Computed values

Calculations on ZrCoP (No. 216) with PBE yield a calculated bandgap energy of 1.30 eV.
Calculations on PtV2P2Br2 (C2/m) (-1% uniaxial strain along [100]) with SevenNet-l3i5 (machine-learned potential) yield a V/N of 19.6 Å3/atom.
Calculations on In2AlAs3 (No. 156) with PBE+D3(BJ) yield a V/N of 26.5 Å3/atom.
In experiments on unstrained CsCl (Pm-3m), the volume is 35.04 Å³/atom (diffraction). With PBE, we obtain for alpha-CsCl (No. 221) (-1.5% biaxial strain in the (111) plane) a V/N of 36.6 Å3/atom.
Calculations on ScIn2YN4 (No. 156) (+1.5% biaxial strain in the (11-20) plane) with PBEsol yield an E_strain of 2.990 meV per atom and a ⟨σ∥⟩ (tension positive) of 2.278 GPa.
When HgTe (F-43m) is measured, the volume is 33.70 Å³/atom (diffraction). With PBEsol, we obtain for HgTe (No. 216) a V/N of 34.6 Å3/atom.
Calculations on layered perovskite Li2La2Ti3O10 (at 4 GPa) with PBEsol yield an orientationally averaged effective hole mass (harmonic average) of 1.330 m_e.
Calculations on RhCo2Ni (No. 156) with MACE-MPA-0 (machine-learned potential) yield an E_form of 0.06 eV per atom.